Computed values

CdZn6Se3Te4 (space group R3m)
functional: r²SCAN
volume: 27 Å³/atom

high quartz (silicon dioxide), -1% strain applied along the [0001] axis
functional: PET-OMAD-S (machine-learned potential)
volume: 14 Å³/atom
experimental value: unstrained SiO2 (P6222): volume = 13.23 Å³/atom (diffraction)

TaIrO4 (space group P2_1/c), at 20 gigapascals
functional: r²SCAN
volume: 10 Å³/atom

NbGaC2 (space group P-3m1)
functional: PET-OMAD-S (machine-learned potential)
lowest optical phonon at the zone centre (negative if imaginary): 88.18 cm⁻¹

In5Ga2P4As3 (space group R3m), +1% biaxial strain in the (11-20) plane
functional: GFN1-xTB (tight binding)
energy relative to the unstrained cell: 1.663 meV/atom
mean in-plane stress, positive in tension: 1.065 GPa

NiH2O2, two-dimensional structure
functional: r²SCAN
ionization potential: 2.9 eV

CoZnO2 (space group P3m1), P3m1-type order, 33% pairs of dissimilar atoms
functional: rigid-ion Morse (force field)
volume: 12 Å³/atom

Y2Cl3Br3 (space group Pm)
functional: PBEsol
remark: doubtful
electron effective mass: 1.60 m_e

beta-indium(III) sulfide
functional: PET-MAD-S 1.6 (machine-learned potential)
formation energy: -0.8 eV/atom
experimental value: formation enthalpy = -355.6 kJ/mol (298 K)

MgZn3Se4 (space group Pm-3m)
functional: PBE
calculated band gap: 0.0 eV

WMoS6 (space group P4/mmm)
functional: BLYP
remark: doubtful: it includes the strain energy of another functional's geometry
formation energy: -0.1 eV/atom

Ti2WN3 (space group I4/mmm)
functional: PBEsol
formation energy: -1.3 eV/atom

RuPd (space group Pm-3m)
functional: LDA
density of states within about 0.2 eV of the Fermi level: 1.103 states/eV per atom
mean Fermi velocity: 4.750 10⁵ m/s

InBiNi2O6 (space group R3)
functional: PBE
remark: doubtful: a missing or small moment may come from starting with too little spin, or none
density of states within about 0.2 eV of the Fermi level: 0.488 states/eV per atom

ScNbSe4 (space group P-6m2)
functional: r²SCAN
density of states within about 0.2 eV of the Fermi level: 1.004 states/eV per atom

Cd8SSe7 (space group Pm), shear strain of +2.25% between the [100] and [001] directions
functional: PBE
hole mass (harmonic mean over directions): 0.222 m_e